Simulation summary

## Ni, (0001)-oriented film, about 8 Å thick
WC results
electron work function: 5.20 eV

## ordered Hf0.25Zr0.75N(100) surface in Imm2, #44, 6.3 Å film
r2SCAN results
electron work function: 3.85 eV

## mackinawite (FeS), atomically thin sheet, 2 layers
r2SCAN+rVV10 results
remark: doubtful
electron work function: 5.00 eV

## half-Heusler MgCuBi in F-43m, (110) surface, 11.2 Å film
PBEsol results
electron work function: 4.11 eV

## HfWN2(11-20) surface in P-6m2, #187, 5.8 Å film
vdW-DF-cx results
electron work function: 3.83 eV

## HfC, (001) film, about 9 Å thick, with Zr for the outermost Hf
PBE results
electron work function: 3.77 eV

## Ga3Te2Se, Sb dopant on a Te site (site 4 of 4) in a sheet, 1 in 12
PBEsol results
electron work function: 5.05 eV

## Hf3ZrCN(010) surface in Amm2, #38, 11.3 Å film
PBEsol results
electron work function: 3.46 eV

## GeBi2Te4, neutral Ge vacancy in a sheet, under +1% of biaxial strain in its plane, 28-atom cell
PBEsol results
remark: doubtful
electron work function: 5.29 eV

## InSb, (100)-oriented film, about 14 Å thick, with P for the outermost Sb
PBEsol results
electron work function: 4.35 eV

## MnS, (001) film, about 12 Å thick, with Cd for the outermost Mn
PBEsol results
electron work function: 3.13 eV

## Fe2AlB2(100) surface in Cmmm, #65, 5.8 Å film
PBEsol results
electron work function: 4.82 eV

## ZrNbN2 in P-6m2, (11-20) surface, 9.2 Å film
PBE results
electron work function: 3.79 eV

## ordered Hf0.5Ti0.5N(110) surface in P4/mmm, #123, 8.7 Å film
r2SCAN results
electron work function: 2.07 eV

## orthorhombic PtSi(100) surface, 5.6 Å film
PBE results
electron work function: 5.13 eV
experimental value: PtSi (Pnma): work function 5.4 eV (300 K)

## VIr3(100) surface in I4/mmm, #139, 5.7 Å film
r2SCAN results
electron work function: 5.05 eV

## Sn2Ge2H, atomically thin sheet, with Cl for the outermost H
PBE+D3(BJ) results
electron work function: 5.92 eV

## ordered NbAs0.5P0.5(010) surface in Imm2, #44, 5.1 Å film
PBEsol results
electron work function: 4.46 eV

## Ta2NbGe6(001) surface in C222, #21, 6.8 Å film
PBE results
electron work function: 4.35 eV

## Ti4CN3(110) surface in P4/mmm, #123, 6.4 Å film
PBE results
electron work function: 3.13 eV

## Bi2O2Te(100) surface in I4/mmm, #139, 5.9 Å film
LDA results
electron work function: 4.26 eV

## MoReS4 in C2/m, #12, atomically thin sheet, 1 layer
PBE results
electron work function: 4.48 eV

## NbCo2SbS2(100) surface in Pmn2_1, #31, 7.2 Å film
PBEsol results
electron work function: 4.54 eV

## rock salt TiC(001) surface, 10.7 Å film
r2SCAN results
electron work function: 4.60 eV
experimental value: work function 3.8 eV ((001) face, experiment quoted from Oshima et al.)

## Ti2Ag(110) surface in I4/mmm, #139, 12.1 Å film
PBE results
electron work function: 3.86 eV

## RhCo(11-20) surface in P-6m2, #187, 6.6 Å film
PBEsol results
electron work function: 4.54 eV

## Zr2Ag(001) surface in I4/mmm, #139, 17.9 Å film
r2SCAN results
electron work function: 3.77 eV

## γ-TiAl(110) surface in P4/mmm, #123, 8.0 Å film
LDA results
electron work function: 4.18 eV

## WP2 in Cmc21, (010) surface, 22.3 Å film
PBEsol results
electron work function: 4.95 eV

## TaV4(110) surface in C2/m, #12, 8.1 Å film
PBEsol results
electron work function: 4.36 eV

## D022 TaAl3(100) surface, 5.8 Å film
RPBE results
electron work function: 4.32 eV
experimental value: TaAl3 (phase not stated): work function 3 eV (1500 K, approximate)

## NaAlSi, (100)-oriented film, about 8 Å thick, with Sn for the outermost Al
LDA results
electron work function: 3.83 eV